Calculations on CaPbNb2O6 (calcium lead niobium oxide) (P4mm) with SevenNet-l3i5 (machine-learned potential) yield a softest optical mode frequency at q = 0 (negative if unstable) of -85.59 cm^-1.
Calculations on a 2D form of ordered InSe0.5S0.5 with SevenNet-0 (machine-learned potential) yield a softest optical mode frequency at q = 0 (negative if unstable) of 17.71 cm^-1.
Calculations on PZT 50/50 (P4/mmm) with SevenNet-l3i5 (machine-learned potential) yield a softest optical mode frequency at q = 0 (negative if unstable) of -250.9 cm^-1.
With PBE, we obtain for rock-salt LaSb (Fm-3m) (+1.5% biaxial strain in the (001) plane) a softest optical mode frequency at q = 0 (negative if unstable) of 104.5 cm^-1.
Calculations on LiGaSe2 (I-42d) with PBE yield a softest optical mode frequency at q = 0 (negative if unstable) of 71.79 cm^-1.
Calculations on ordered AlAs0.5Sb0.5 (R3m) (+2.4% equibiaxial strain in (10-10), other strain components zero) with LDA yield a softest optical mode frequency at q = 0 (negative if unstable) of 64.46 cm^-1.
Experimentally, unstrained KMgF3 (Pm-3m) has a refractive index of 1.404 (powder, at 589 nm, grain immersion). Experimentally, unstrained KMgF3 (cubic perovskite, Pm-3m) has an electronic permittivity of 2.04. Calculations on cubic perovskite KMgF3 (Pm-3m) (-1% biaxial strain in the (110) plane) with PBE yield a softest optical mode frequency at q = 0 (negative if unstable) of 142.5 cm^-1, an ε_∞ (isotropic average) of 2.057 and a mean long-wavelength refractive index of 1.434.
Calculations on Pb2Zr2P3Cl3 (P-6m2) with PET-MAD-S 1.6 (machine-learned potential) yield a softest optical mode frequency at q = 0 (negative if unstable) of -54.33 cm^-1.
With MACE-MPA-0 (machine-learned potential), we obtain for Ta2HfTiO8 (tantalum hafnium titanium oxide) (Immm) a softest optical mode frequency at q = 0 (negative if unstable) of 42.57 cm^-1.
Calculations on AuGaSe2 (gold gallium selenide) (R3m) with MACE-MPA-0 (machine-learned potential) yield a softest optical mode frequency at q = 0 (negative if unstable) of 38.66 cm^-1.
With LDA, we obtain for 1T-tin diselenide (P-3m1) a softest optical mode frequency at q = 0 (negative if unstable) of 127.2 cm^-1.
With r²SCAN, we obtain for skutterudite CeRu4P12 (at p = 4 GPa) a softest optical mode frequency at q = 0 (negative if unstable) of 89.48 cm^-1.
With PET-OMat-S (machine-learned potential), we obtain for SnGeC3 (Cm) a softest optical mode frequency at q = 0 (negative if unstable) of -224.6 cm^-1.
In the lab, CO2 (solid, Pa-3) shows a refractive index of 1.41 (at 589 nm). With PBEsol, we obtain for CO2 (P3221) a softest optical mode frequency at q = 0 (negative if unstable) of 197.7 cm^-1, an ε_∞ (isotropic average) of 3.485, a mean long-wavelength refractive index of 1.867 and a birefringence n_∥ − n_⊥ relative to the optic axis of 0.047.
Calculations on GaAlAsSb (Pmm2) (-3% equibiaxial strain in (001), other strain components zero) with LDA yield a softest optical mode frequency at q = 0 (negative if unstable) of 54.76 cm^-1.
With SevenNet-l3i5+D3(BJ) (machine-learned potential), we obtain for Ba3HfTi2O9 (barium hafnium titanium oxide) (P4mm) (remark: doubtful) a softest optical mode frequency at q = 0 (negative if unstable) of -256.3 cm^-1.
Calculations on tetragonal zirconia (-1% strain applied along the [001] axis) with CHGNet 0.3.0 (machine-learned potential) yield a softest optical mode frequency at q = 0 (negative if unstable) of 45.78 cm^-1.
Calculations on MnMg4S5 (manganese magnesium sulfide) (P3m1) with SevenNet-l3i5 (machine-learned potential) yield a softest optical mode frequency at q = 0 (negative if unstable) of 26.68 cm^-1.
Calculations on Mg2SnS3 (magnesium tin sulfide) (Immm) with r²SCAN yield a softest optical mode frequency at q = 0 (negative if unstable) of 67.33 cm^-1, an ε_∞ (isotropic average) of 9.426 and a mean long-wavelength refractive index of 3.070.
Calculations on intermetallic Ru5Cu2Al3 (P2/m) with PET-OMat-S (machine-learned potential) yield a softest optical mode frequency at q = 0 (negative if unstable) of 89.80 cm^-1.
Calculations on WGeO4 (Pmn2_1) with CHGNet 0.3.0 (machine-learned potential) (remark: doubtful: it relaxed to a cell whose proportions differ from the given one's by over 8%) yield a softest optical mode frequency at q = 0 (negative if unstable) of 73.37 cm^-1.
With PBE, we obtain for ordered Hg0.5Zn0.5S (R3m) (at p = 4 GPa) a softest optical mode frequency at q = 0 (negative if unstable) of 31.70 cm^-1.
With PBEsol, we obtain for ordered Ge0.5Si2.5N4 (R-3m) a softest optical mode frequency at q = 0 (negative if unstable) of 219.6 cm^-1, an ε_∞ (isotropic average) of 5.551, a mean long-wavelength refractive index of 2.356 and a birefringence n_∥ − n_⊥ relative to the optic axis of 0.025.
Calculations on CaF2-type nickel disilicide (shear strain of +0.75% between the [001] and [110] directions) with GFN1-xTB (tight binding) yield a softest optical mode frequency at q = 0 (negative if unstable) of 174.7 cm^-1.
Calculations on intermetallic LiCrRu2 (Fm-3m) (ε_biax = -0.5% in the (001) plane) with PBE yield a softest optical mode frequency at q = 0 (negative if unstable) of 104.5 cm^-1.
With r²SCAN, we obtain for δ′-niobium nitride (ε_biax = +2% in the (0001) plane) a softest optical mode frequency at q = 0 (negative if unstable) of 155.3 cm^-1.
With PBEsol, we obtain for ordered Cd0.5Zn0.5Se (P3m1) a softest optical mode frequency at q = 0 (negative if unstable) of 38.91 cm^-1.
Calculations on intermetallic YZr3 (Pm-3m) with MACE-MPA-0 (machine-learned potential) yield a softest optical mode frequency at q = 0 (negative if unstable) of 66.33 cm^-1.
With MACE-MPA-0 (machine-learned potential), we obtain for InAlPBi (P3m1) a softest optical mode frequency at q = 0 (negative if unstable) of 48.61 cm^-1.
Calculations on Sn3Zn2CdS3Se3 (P31m) with PET-OMAD-S (machine-learned potential) yield a softest optical mode frequency at q = 0 (negative if unstable) of 25.88 cm^-1.
With SevenNet-l3i5 (machine-learned potential), we obtain for intermetallic VAl (P4/mmm) a softest optical mode frequency at q = 0 (negative if unstable) of 236.3 cm^-1.
Calculations on rhombohedral germanium telluride (at p = 4.5 GPa) with LDA yield a softest optical mode frequency at q = 0 (negative if unstable) of 76.93 cm^-1.